DFT results

1. Sr2CaTe3 [P-3m1]: PBEsol cell volume per atom 34.4 Å3/atom
2. monoclinic Rb2ThAu2Te4 [C2/m, monoclinic]: PBEsol (remark: doubtful) static εr 13.4
3. tetragonal ZrVC [I-42d, tetragonal]: r²SCAN mean density of states in a window of roughly ±0.4 eV centred on EF 0.587 states/eV per atom
4. TiN (titanium nitride), +2% biaxial strain in the (111) plane: r²SCAN lattice constant a 4.272 Å, theoretical density 5.277 g cm⁻³, average nearest-neighbor distance 2.136 Å, shortest N–neighbor distance in the first coordination shell 2.136 Å, maximum first-shell bond length around nitrogen 2.136 Å, perpendicular strain ε⊥ along the (111) normal -1.267 % [experimental value: unstrained TiN (Fm-3m): a = 4.246 Å (298 K, powder XRD); unstrained TiN (cubic, Fm-3m): density 5.4 g/cm³ (293 K)]
5. trigonal SrMgAg2Ga2 [P-3m1, trigonal]: r²SCAN calculated electronic band gap 0.00 eV
6. Co3PtMn4 [Im-3m]: PBEsol lowest optical phonon frequency at Γ (imaginary shown as negative) 127.3 cm⁻¹
7. La2AgP2O [C2/m]: HSE03 calculated minimum direct band gap 0.510 eV
8. LaPtIn3 [Fmm2]: PBEsol mean density of states in a window of roughly ±0.4 eV centred on EF 0.485 states/eV per atom
9. tetragonal Au6Ag [P4/mmm, tetragonal]: r2SCAN+rVV10 mean density of states in a window of roughly ±0.2 eV centred on EF 0.228 states/eV per atom
10. rhombohedral Sc5C [R-3m, rhombohedral]: r²SCAN (remark: without LO-TO splitting) highest optical phonon frequency at Γ 497 cm⁻¹
11. ZnLaPt2Al2 [P-3m1], on the lattice of MgLaPt2Al2: PBEsol mean density of states in a window of roughly ±0.2 eV centred on EF 0.535 states/eV per atom
12. tetragonal PdCu2In [P4/mmm, tetragonal]: MACE-MPA-0 (machine-learned potential) cell volume per atom 15.1 Å3/atom